Computed values

Formula  Symmetry  Functional  Remark  Result  measured
Li3MgPd2Ge2  P3m1  r2SCAN, from the optical spectrum  -  intraband plasma frequency 5.09 eV  -
LuAgSe2 (lutetium silver selenide)  P-3m1, #164  mBJ  -  computed mBJ band gap 2.00 eV  -
InPS4  Cmcm, #63  optB86b-vdW  -  magnetic moment per atom 0.00 μB per atom  -
antimony(III) sulfide  P21/m, #11  r2SCAN+rVV10  without LO-TO splitting  highest Γ-point phonon frequency 334 cm^-1  -
PtGa2Se4  I4/m  r²SCAN  -  ε_∞ 8.50  -
CaAlB3O7  Cmme, #67  r²SCAN  -  crystallographic density D_x 3.45 g/cc; E_compound − E_competing phases -5 meV atom⁻¹; E_coh 6.63 eV atom⁻¹  density 3.44 g/cm³ (johachidolite, calculated from X-ray cell)
LiCrSe2  I41/amd  r2SCAN+rVV10  -  largest local moment 2.94 Bohr magnetons; saturation magnetization 0.48 T; modulus of the electron spin polarization P(E_F) 99 %; ferromagnetic stabilization energy relative to the lowest competing magnetic order 5 meV per magnetic atom  -
intermetallic PdPt4Cd4  I4/mmm, #139  a learned potential, Reuss's bound at 300 K, on a structure that the potential relaxed and DFT didn't  -  Reuss-averaged bulk modulus B_R at 300 K (ML potential) 158.2 GPa  -
NaNO  P-1, #2  r²SCAN  without LO-TO splitting  highest Γ-point phonon frequency 1418 cm^-1  -
AlOCl  Pca21  r2SCAN+rVV10 with independent particles and G0W0's gap  -  independent-particle electronic dielectric constant 2.41  -
Al2TeS4  I4/m, #87  an optimally tuned hybrid (PBE-based)  -  tuned percentage of short-range HF exchange 31.4 %; spread of the Wannier function used for tuning 2.57 Å²  -
Mg3Pd3Sn2Ge (magnesium palladium tin germanide)  Imm2, #44  r²SCAN  -  lowest plasma energy ħω_p over all polarisations 6.19 eV; total solar absorptance of a smooth, flat surface 20 %; −ε′/ε″ (532 nm) 3.39; reflectance at 532 nm 82 %; daylight transmittance at a film thickness of 10 nm 67 %; ΔR between polarizations at 532 nm 1 points  -
Na2SrSnSe4  Fmm2  r2SCAN+rVV10  -  magnetic moment per atom 0.00 μB per atom  -
CuI7 (copper iodide)  P1, #1  r2SCAN+rVV10  -  ferroelectric double-well depth 12.6 meV atom⁻¹; energy barrier for polarization reversal 12.6 meV atom⁻¹  -
SrCaSi2P4  I-4, #82  r²SCAN  -  crystallographic density D_x 2.86 g/cc; E_compound − E_competing phases 32 meV atom⁻¹; E_coh 4.15 eV atom⁻¹  -
TlBiCl4 (thallium bismuth chloride)  P2/c, #13  HSE06  -  computed minimum direct band gap 4.23 eV  -
Cs2AuScI6 (cesium gold scandium iodide)  P4/mmm, #123  an optimally tuned hybrid (PBE-based)  -  tuned percentage of short-range HF exchange 42.0 %; spread of the Wannier function used for tuning 2.42 Å²  -
Ca(N3)2  Fddd  r2SCAN, of the electrons alone, at long wavelengths  -  optical refractive index 1.734; n_max − n_min 0.389  -
SrCa2PN  Cc, #9  r²SCAN  -  maximum thickness-extensional electromechanical coupling coefficient k_t² 12.2 %; maximum d_33 over all orientations 22.8 pC/N; maximum longitudinal piezoelectric stress coefficient 1.86 C m⁻²; highest longitudinal piezoelectric g coefficient 73.1 mV m/N; hydrostatic piezoelectric charge coefficient 14.2 pC/N; maximum shear piezoelectric coefficient over all crystal orientations 26.4 pC/N  -
Cu2SiSe4  I-42m, #121  r²SCAN  -  crystallographic density D_x 5.06 g/cc; E_compound − E_competing phases 61 meV atom⁻¹; E_coh 3.51 eV atom⁻¹; DOS at E_F 0.81 per eV per atom  -
cubic antiperovskite Ca3GeO  Pm-3m, #221  r²SCAN  -  computed energy band gap 0.24 eV  Ca3GeO (Imma): optical gap 0.8 eV (from a Tauc plot for a direct gap, at room temperature, by diffuse reflectance, on a pressed powder)
Cs3OF  R-3, #148  r²SCAN  -  volume 31.7 Å³/atom  -
bismuth orthotantalate  C2/c, #15  r2SCAN+D3  -  magnetic moment per atom 0.00 μB per atom  -
AgCuI2 (silver copper iodide)  F-43m, #216  r2SCAN+D4  -  magnetic moment per atom 0.00 μB per atom  -